formula & symmetry & case & measured & theory & remark & result \\
\hline
TiBiAl2O6 & R3 & - & - & GGA-PBE & - & net moment 0.10 μB/atom \\
Al3NAs2 & I-4m2 & - & - & GGA-PBEsol & - & elastic Debye temperature 445.6 K \\
ordered W0.5Mo1.5NiPt & Pmm2 & - & - & PET-OMat-S (machine-learned potential) & without LO-TO splitting & top optical phonon 234 cm-1 \\
alpha-MoSi2 & I4/mmm & +1.5% biaxial strain in the (110) plane, other dimensions held & - & r²SCAN & - & density of states within about 0.2 eV of the Fermi level 0.075 states/eV per atom \\
rhombohedral scandium fluoride & R-3c & - & ScF3 (Pm-3m): volume = 16.15 Å³/atom (300 K, diffraction) & PET-OMat-S (machine-learned potential) & - & volume 16.8 Å³/atom \\
ordered TiGe0.25Si1.75 & C2 & - & - & GGA-PBEsol & - & shortest distance from Si to its first shell of neighbours 2.494 Å; longest distance from Si to its first shell of neighbours 3.217 Å \\
IrAg & Cmmm & - & - & r²SCAN & - & energy of formation 0.40 eV/atom \\
titanium orthosilicate & C2 & external pressure of 4 GPa & - & GGA-PBEsol & doubtful & hole mass (harmonic mean over directions) 3.136 m_e \\
TaCrSiC & P-3m1 & external pressure of 15 GPa & - & r²SCAN & - & lattice constant a 2.989 Å; lattice constant c 11.85 Å; density 9.889 g/cm³; mean distance to the nearest neighbour 2.152 Å; mean distance from the Si site to its 12 nearest neighbours 2.754 Å \\
CrMoO6 & Cmmm & - & - & r²SCAN & - & volume 13.7 Å³/atom \\
LaFeRhGe4 & Pnma & - & - & GGA-PBE & - & volume 17.8 Å³/atom \\
TaMoS4 & Pm & ε_biax = -1.2% in the (001) plane & - & PBE+D3(BJ) & - & longest distance from Mo to its first shell of neighbours 2.415 Å; strain normal to the (001) plane 0.421 % \\